DFT results

| Crystal | Symmetry | Case | experiment | Functional | Result |
|---|---|---|---|---|---|
| CrGaB₂O₆ | R3̄ | +1.5% uniaxial strain along [0001] | - | PBEsol | maximum local spin moment 2.809 μB; magnetocrystalline anisotropy energy (MAE, easy axis positive) -0.009 meV atom⁻¹; volumetric magnetocrystalline anisotropy Kmc (positive for easy axis, negative for easy plane) -0.164 MJ/m³; orbital moment of the most magnetic element -0.031 μB; strain-induced change in total energy 1.228 meV atom⁻¹; uniaxial tensile stress (negative in compression) 3.195 GPa |
| Li₂CrBr₄ | C2/m | - | - | MGGAC | maximum local spin moment 3.796 μB |
| RbPuCO5 | P63/mmc | - | - | HSE06 | maximum local spin moment 3.259 μB |
| CrBiO₃ | Pm3̄m | - | CrBiO3 (C2/c): ordered moment 2.55 μB (for Cr, by neutron diffraction) | r2SCAN | maximum local spin moment 2.432 μB |